Computed values

Task: estimate the DFT-r2SCAN result for CoMnB (Pmma, orthorhombic).
Answer: highest magnetic moment on any atom 2.95 μ_B, net magnetization 1.65 T, absolute DOS spin polarization at EF 37 % and lowest energy among non-FM spin configurations, referenced to FM 65 meV per magnetic atom

Task: estimate the DFT-r2SCAN result for NiFeGe (Cmcm, orthorhombic).
Answer: highest magnetic moment on any atom 2.79 μ_B, net magnetization 0.00 T, absolute DOS spin polarization at EF 0.0 % and lowest energy among non-FM spin configurations, referenced to FM -50 meV per magnetic atom

Q: What does r2SCAN+rVV10 give for Cr2Mn3S6 (C2/m, monoclinic)?
A: The highest magnetic moment on any atom is 4.17 μ_B, the net magnetization is 0.00 T and the lowest energy among non-FM spin configurations, referenced to FM is -34 meV per magnetic atom.

Task: estimate the r2SCAN+rVV10 result for BiMn2Sb (P-3m1, trigonal).
Answer: highest magnetic moment on any atom 4.01 μ_B, net magnetization 0.98 T, absolute DOS spin polarization at EF 8 % and lowest energy among non-FM spin configurations, referenced to FM 36 meV per magnetic atom

Task: estimate the DFT-r2SCAN result for La2ScCrO6 (C2/c).
Answer: highest magnetic moment on any atom 2.37 μ_B, net magnetization 0.00 T and lowest energy among non-FM spin configurations, referenced to FM -45 meV per magnetic atom

Q: What does DFT-r2SCAN give for VIrRuO6 (P42nm, tetragonal)?
A: The highest magnetic moment on any atom is 0.95 μ_B, the net magnetization is 0.25 T, the absolute DOS spin polarization at EF is 57 % and the lowest energy among non-FM spin configurations, referenced to FM is 26.9 meV per magnetic atom.

Q: What does DFT-r2SCAN give for TiFeSr2O6 (P4/mbm, tetragonal)?
A: The highest magnetic moment on any atom is 3.16 μ_B, the net magnetization is 0.39 T, the absolute DOS spin polarization at EF is 56 % and the lowest energy among non-FM spin configurations, referenced to FM is 12 meV per magnetic atom.

Task: estimate the DFT-r2SCAN result for MnIrC3N3 (Cmcm, orthorhombic).
Answer: highest magnetic moment on any atom 3.91 μ_B, net magnetization 0.00 T, absolute DOS spin polarization at EF 0.0 % and lowest energy among non-FM spin configurations, referenced to FM -51.1 meV per magnetic atom

Task: estimate the DFT-r2SCAN result for MnCoCs2S4 (Imm2, orthorhombic).
Answer: highest magnetic moment on any atom 3.14 μ_B, net magnetization 0.00 T and lowest energy among non-FM spin configurations, referenced to FM -315 meV per magnetic atom

Q: What does DFT-PBE give for Eu2PI2 (P-3m1, trigonal)?
A: The highest magnetic moment on any atom is 6.54 μ_B, the net magnetization is 0.80 T, the absolute DOS spin polarization at EF is 100 % and the lowest energy among non-FM spin configurations, referenced to FM is 0.0 meV per magnetic atom.

Task: estimate the r2SCAN+U result for WMnCa2O6 (P21/c, monoclinic).
Answer: highest magnetic moment on any atom 4.20 μ_B, net magnetization 0.00 T and lowest energy among non-FM spin configurations, referenced to FM -7 meV per magnetic atom
In experiments on it, the ordered moment is 4.91 μB (for Mn, 1.9 K, neutron powder diffraction).

Task: estimate the r2SCAN+U+rVV10 result for MnLaCaO4 (P4/nmm, tetragonal).
Answer: highest magnetic moment on any atom 3.11 μ_B, net magnetization 0.00 T and lowest energy among non-FM spin configurations, referenced to FM -9 meV per magnetic atom